| formula | space group | observed | method | ΔE_f [eV per atom] |
|---|---|---|---|---|
| Al2WO6 | P-31m | - | r2SCAN+rVV10 | -2.9 |
| Rb2Bi2Cl5F3 | Amm2 | - | r2SCAN+rVV10 | -2.1 |
| InGa2P4H3 | Cmc2_1 | - | HSE06 | -0.2 |
| Na2Zn(SeO3)2 | R-3 | - | r2SCAN | -1.4 |
| ilmenite cadmium metastannate | - | - | HSE06 | -1.5 |
| BaTa3Te3 | P6_3/m | - | PBE | -0.6 |
| PrOsIrB2 | Fdd2 | - | r2SCAN | -0.7 |
| Tl4ZnCl6 | R-3c | - | r2SCAN | -1.2 |
| LaFeO4 | I4_1/amd | - | r2SCAN+U | -2.2 |
| nickel diarsenide | C2/c | - | r2SCAN+rVV10 | -0.2 |
| LiMg2SbTe | P3m1 | - | r2SCAN+rVV10 | -0.8 |
| InVSe2 | P-6m2 | - | r2SCAN+rVV10 | -0.7 |
| ZrAsTe | P4/nmm | - | r2SCAN+rVV10 | -1.0 |
| HoMgSn | I4/mmm | - | r2SCAN | -0.7 |
| BiTeBr | P3m1 | formation enthalpy -127.2 kJ/mol, or -0.4394 eV/atom (298 K, from decomposition vapour pressure data) | r2SCAN+rVV10 | -0.5 |
| Pd2Sb | P63/mmc | - | r2SCAN | -0.4 |
| LiInI | I4/mmm | - | r2SCAN | -0.8 |
| PbGe2S3 | Pnma | - | r2SCAN+rVV10 | -0.4 |
| Y3H4O2 | I4/mmm | - | PBE | -1.7 |
| Th4PdAg | I422 | - | r2SCAN | -0.3 |
| HgI | R-3m | Hg2I2 (I4/mmm): formation enthalpy -28.88 kcal/mol, or -0.3131 eV/atom (298 K) | HSE06+D3 | -0.2 |
| ZrHg3Cd5 | Fmm2 | - | r2SCAN+rVV10 | 0.0 |
| KInSbH | P3m1 | - | r2SCAN | -0.4 |
| AsTeI | P2_1/m | - | r2SCAN+D4 | -0.1 |
| TiWRe2 | Fm-3m | - | r2SCAN | -0.4 |
| Rb10Cu7Hg5Te20 | P-4m2 | - | r2SCAN | -0.5 |
| LiPtBe2 | F-43m | - | r2SCAN | -0.4 |
| Li4Bi2O5 | Cmcm | - | r2SCAN | -1.7 |
| SbS2 | C2/m | - | r2SCAN+rVV10 | -0.2 |
| Zn2PF | P21 | - | r2SCAN+rVV10 | -1.1 |
| KSr3UO6 | R-3c | - | r2SCAN | -3.1 |
| K2ZnOsO6 | Fm-3m | - | r2SCAN | -1.5 |